Computed values

[HSE06 (partly with r²SCAN force constants) + T-matrix and Boltzmann transport] cubic diamond (carbon), B_C defect, q = -1, n_def = 1 × 10²⁰ cm⁻³, no scattering by free carriers (remark: the same calculation in r2SCAN missed its lab check on dopants that give free carriers): κL (300 K, boundary MFP 20 nm) = 78.1 W/(m K), κL (300 K, boundary MFP 100 nm) = 308 W/(m K), κL (300 K, boundary MFP 1000 nm) = 1140 W/(m K)
[r²SCAN + T-matrix and Boltzmann transport] beta-silicon carbide, vanadium substitutional on silicon, q = +1, n_def = 1 × 10²⁰ cm⁻³, no scattering by free carriers (remark: this method missed its lab check on dopants that give free carriers; may not be converged in the phonon mesh): lattice thermal conductivity κL at 300 K in the mass-only approximation for defect scattering = 347 W/(m K)
[r²SCAN + T-matrix and Boltzmann transport] zinc-blende BP (F-43m), Ta on B's site, neutral, 2 unpaired electrons, 1e20 defects/cm³ (remark: this method missed its lab check; leaves out scattering by the defect's spin or reorientation): lattice thermal conductivity κL at 300 K in the mass-only approximation for defect scattering = 123 W/(m K), lattice thermal conductivity κL at 300 K including only the force-constant perturbation of the defect = 168 W/(m K)
[r²SCAN + T-matrix and Boltzmann transport] zincblende indium arsenide (F-43m), S_As defect, q = +1, n_def = 1 × 10²⁰ cm⁻³, no scattering by free carriers (remark: this method missed its lab check on dopants that give free carriers; the host's gap nearly or wholly closes in this functional): lattice thermal conductivity κL at 300 K in the mass-only approximation for defect scattering = 22.6 W/(m K)
[r²SCAN + T-matrix and Boltzmann transport] monoclinic gallium oxide, V_Ga, direction-averaged, octahedral Ga position, defect charge -3, carrier scattering of phonons omitted (remark: this method missed its lab check on dopants that give free carriers; the defect's scattering is probably a little low; a lower structure may have been missed; this charge state may not be the stable one): κph (T = 300 K, n_def = 1 × 10¹⁷ cm⁻³) = 18.7 W/(m K), kL (300 K, defect conc. 1e18 cm⁻³) = 18.6 W/(m K), κ_lat(300 K) at a defect concentration of 1×10¹⁹ cm⁻³ = 17.9 W/(m K), lattice thermal conductivity at 300 K for a defect concentration of 1 × 10²⁰ cm⁻³ = 13.7 W/(m K), lattice part of the thermal conductivity at 300 K with 1 × 10²¹ defects per cm³ = 6.60 W/(m K)
[r²SCAN + T-matrix and Boltzmann transport] sapphire (alumina), As_Al defect, defect charge q = 0, orientation-averaged (remark: this method missed its lab check): κph (T = 300 K, n_def = 1 × 10¹⁷ cm⁻³) = 39.5 W/(m K), kL (300 K, defect conc. 1e18 cm⁻³) = 39.3 W/(m K), κ_lat(300 K) at a defect concentration of 1×10¹⁹ cm⁻³ = 37.7 W/(m K), lattice thermal conductivity at 300 K for a defect concentration of 1 × 10²⁰ cm⁻³ = 29.5 W/(m K), lattice part of the thermal conductivity at 300 K with 1 × 10²¹ defects per cm³ = 15.4 W/(m K)
[r²SCAN + T-matrix and Boltzmann transport] indium gallium zinc oxide (R3m), B_Ga defect, ordered structure, charge state +2, off-center B, free-carrier scattering neglected, defect concentration 1 × 10²⁰ cm⁻³, directionally averaged (remark: this method missed its lab check on dopants that give free carriers; the defect's scattering is probably a little low; the real, disordered material conducts heat much less well): lattice thermal conductivity κL at 300 K including only the force-constant perturbation of the defect = 16.1 W/(m K)
[HSE06 (partly with r²SCAN force constants) + T-matrix and Boltzmann transport] cubic indium oxide, Fe_i defect, defect conc. 1E20/cm3, q = +2, 4 unpaired e⁻, excl. free-carrier scattering (remark: the same calculation in r2SCAN missed its lab check on dopants that give free carriers; the defect's scattering is probably a little low; leaves out scattering by the defect's spin or reorientation; may not be converged in the phonon mesh; rough, as an atom is too loosely held to be harmonic; rough, as it relaxed to another structure than r2SCAN's; that move may be an artifact of one k-point): lattice thermal conductivity at 300 K with defect scattering from force-constant changes only (defect mass neglected) = 7.89 W/(m K)
[r²SCAN + T-matrix and Boltzmann transport] β-silicon nitride, H_i defect, direction-averaged, q = -1, n_def = 1e20 cm⁻³, carrier-phonon scattering not included (remark: this method missed its lab check on dopants that give free carriers; the defect's scattering is probably a little low; this method makes the pure crystal's conductivity far too high): κL (300 K, boundary MFP 20 nm) = 20.8 W/(m K), κL (300 K, boundary MFP 100 nm) = 47.0 W/(m K), κL (300 K, boundary MFP 1000 nm) = 93.8 W/(m K)
[r²SCAN + T-matrix and Boltzmann transport] zincblende Ge0.5Si0.5 (F-43m), Ta_Ge defect, ordered structure, charge state -1, 2 unpaired electrons, free-carrier scattering neglected, defect concentration 1 × 10²⁰ cm⁻³ (remark: this method missed its lab check on dopants that give free carriers; leaves out scattering by the defect's spin or reorientation; the real, disordered material conducts heat much less well): κL (300 K, boundary MFP 20 nm) = 7.13 W/(m K), κL (300 K, boundary MFP 100 nm) = 13.5 W/(m K), κL (300 K, boundary MFP 1000 nm) = 22.1 W/(m K)
[HSE06 (partly with r²SCAN force constants) + T-matrix and Boltzmann transport] wurtzite BeO (P63mc), Zn on Be's site, charge -2, no free-carrier scattering, 1e20 defects/cm³, averaged over directions (remark: the same calculation in r2SCAN missed its lab check on dopants that give free carriers; the defect's scattering is probably a little low): lattice thermal conductivity κL at 300 K including only the force-constant perturbation of the defect = 134 W/(m K)
[PBEsol (partly with r²SCAN force constants) + T-matrix and Boltzmann transport] cubic aluminum arsenide, Zn_Al defect, defect charge -1, carrier-phonon scattering not included (remark: the same calculation in r2SCAN missed its lab check on dopants that give free carriers; the defect's scattering is probably a little low): κph (T = 300 K, n_def = 1 × 10¹⁷ cm⁻³) = 70.5 W/(m K), kL (300 K, defect conc. 1e18 cm⁻³) = 69.8 W/(m K), κ_lat(300 K) at a defect concentration of 1×10¹⁹ cm⁻³ = 64.0 W/(m K), lattice thermal conductivity at 300 K for a defect concentration of 1 × 10²⁰ cm⁻³ = 42.4 W/(m K), lattice part of the thermal conductivity at 300 K with 1 × 10²¹ defects per cm³ = 18.8 W/(m K)
[PBEsol (partly with r²SCAN force constants) + T-matrix and Boltzmann transport] magnesium oxide (Fm-3m), V_O, charge-neutral (remark: the same calculation in r2SCAN missed its lab check; the change in the bonds probably reaches beyond the atoms calculated; a lower structure may have been missed; this charge state may not be the stable one): κph (T = 300 K, n_def = 1 × 10¹⁷ cm⁻³) = 54.2 W/(m K), kL (300 K, defect conc. 1e18 cm⁻³) = 54.2 W/(m K), κ_lat(300 K) at a defect concentration of 1×10¹⁹ cm⁻³ = 53.8 W/(m K), lattice thermal conductivity at 300 K for a defect concentration of 1 × 10²⁰ cm⁻³ = 50.1 W/(m K), lattice part of the thermal conductivity at 300 K with 1 × 10²¹ defects per cm³ = 34.2 W/(m K)
[r²SCAN + T-matrix and Boltzmann transport] ZB gallium arsenide, V_As, defect charge +1, carrier-phonon scattering not included (remark: this method missed its lab check on dopants that give free carriers; the defect's scattering is probably a little low; a lower structure may have been missed; this charge state may not be the stable one): κph (T = 300 K, n_def = 1 × 10¹⁷ cm⁻³) = 42.4 W/(m K), kL (300 K, defect conc. 1e18 cm⁻³) = 40.9 W/(m K), κ_lat(300 K) at a defect concentration of 1×10¹⁹ cm⁻³ = 32.5 W/(m K), lattice thermal conductivity at 300 K for a defect concentration of 1 × 10²⁰ cm⁻³ = 16.0 W/(m K), lattice part of the thermal conductivity at 300 K with 1 × 10²¹ defects per cm³ = 5.68 W/(m K)
[r²SCAN + T-matrix and Boltzmann transport] wurtzite aluminum nitride (P63mc), Ta_Al defect, charge state 0, 2 unpaired spins, defect concentration 1e20 cm⁻³, isotropic average (remark: this method missed its lab check; leaves out scattering by the defect's spin or reorientation): κL (300 K, boundary MFP 20 nm) = 27.7 W/(m K), κL (300 K, boundary MFP 100 nm) = 53.4 W/(m K), κL (300 K, boundary MFP 1000 nm) = 74.9 W/(m K)
[HSE06 (partly with r²SCAN force constants) + T-matrix and Boltzmann transport] wurtzite gallium nitride (P63mc), Pb_Ga defect, charge state +1, free-carrier scattering neglected, directionally averaged (remark: the same calculation in r2SCAN missed its lab check on dopants that give free carriers; the defect's scattering is probably a little low; from a small supercell, whose images affect the defect strongly): κph (T = 300 K, n_def = 1 × 10¹⁷ cm⁻³) = 238 W/(m K), kL (300 K, defect conc. 1e18 cm⁻³) = 229 W/(m K), κ_lat(300 K) at a defect concentration of 1×10¹⁹ cm⁻³ = 189 W/(m K), lattice thermal conductivity at 300 K for a defect concentration of 1 × 10²⁰ cm⁻³ = 100 W/(m K), lattice part of the thermal conductivity at 300 K with 1 × 10²¹ defects per cm³ = 32.2 W/(m K)
[PBEsol (partly with r²SCAN force constants) + T-matrix and Boltzmann transport] zincblende boron arsenide, Cr_B defect, defect conc. 1E20/cm3, q = +1, 2 unpaired e⁻, excl. free-carrier scattering (remark: the same calculation in r2SCAN missed its lab check on dopants that give free carriers; leaves out scattering by the defect's spin or reorientation; from a small supercell, whose images affect the defect strongly): κL (300 K, boundary MFP 20 nm) = 16.8 W/(m K), κL (300 K, boundary MFP 100 nm) = 40.4 W/(m K), κL (300 K, boundary MFP 1000 nm) = 71.0 W/(m K)
[r²SCAN + T-matrix and Boltzmann transport] c-boron nitride, Al_B defect, charge-neutral (remark: this method missed its lab check): κph (T = 300 K, n_def = 1 × 10¹⁷ cm⁻³) = 813 W/(m K), kL (300 K, defect conc. 1e18 cm⁻³) = 797 W/(m K), κ_lat(300 K) at a defect concentration of 1×10¹⁹ cm⁻³ = 698 W/(m K), lattice thermal conductivity at 300 K for a defect concentration of 1 × 10²⁰ cm⁻³ = 442 W/(m K), lattice part of the thermal conductivity at 300 K with 1 × 10²¹ defects per cm³ = 197 W/(m K)
[HSE06 (partly with r²SCAN force constants) + Boltzmann transport (3- and 4-phonon and isotope scattering)] tetragonal germanium dioxide (remark: not checked against measurements): 300 K lattice thermal conductivity k⊥c = 43.4 W/(m K), κph(300 K) along c = 70.6 W/(m K); vs experiment: GeO2 (P42/mnm): thermal conductivity = 52.9 W/(m K) (film, 1100 nm, along c, 300 K, time-domain thermoreflectance)
[HSE06 (partly with r²SCAN force constants) + T-matrix and Boltzmann transport] zinc-blende InP (F-43m), Bi on P's site, neutral, 1e20 defects/cm³ (remark: the same calculation in r2SCAN missed its lab check): κL (300 K, boundary MFP 20 nm) = 3.86 W/(m K), κL (300 K, boundary MFP 100 nm) = 8.26 W/(m K), κL (300 K, boundary MFP 1000 nm) = 14.9 W/(m K)
[HSE06 (partly with r²SCAN force constants) + T-matrix and Boltzmann transport] silicon-I, Tl_Si defect, defect charge -1, carrier-phonon scattering not included (remark: the same calculation in r2SCAN missed its lab check on dopants that give free carriers; rough, as it's largely extrapolated to long waves): lattice part of the thermal conductivity at 300 K with 1 × 10²¹ defects per cm³ = 16.7 W/(m K)
[HSE06 (partly with r²SCAN force constants) + Boltzmann transport (3- and 4-phonon scattering)] zincblende gallium phosphide (F-43m) (remark: only informally compared with measurements): isotopically pure lattice thermal conductivity at 300 K = 127 W/(m K)